First-principles data

According to PET-OMat-S (machine-learned potential), tetragonal stannic selenide in I-42d, tetragonal (-3% strain applied along the [110] axis) (remark: without LO-TO splitting) has an ω_max(Γ) of 231 cm-1.

At the DFT-LDA level, γ-gallium monoselenide (sheared by +1.5% between the [11-20] and [1-100] axes) (remark: without LO-TO splitting) shows an ω_max(Γ) of 312 cm-1. When unstrained GaSe (γ, R3m) is measured, the highest zone-centre phonon is 307.4 cm⁻¹ (single crystal, 298 K, A1 mode, Raman scattering).

According to GFN1-xTB (tight binding), h-boron nitride in P63/mmc, hexagonal (sheared by +4.5% between the [0001] and [1-100] axes) (remark: doubtful: the differences between the cells may be largely numerical noise or rounding; without LO-TO splitting) has an ω_max(Γ) of 1254 cm-1. Experimentally, unstrained BN (hexagonal, AA' stacking, P63/mmc) has a highest zone-centre phonon of 1367 cm⁻¹ (infrared spectroscopy).

According to r2SCAN meta-GGA, AgBC4N4 in P-43m (-3% uniaxial strain along [001], other dimensions held) (remark: without LO-TO splitting) has an ω_max(Γ) of 2335 cm-1.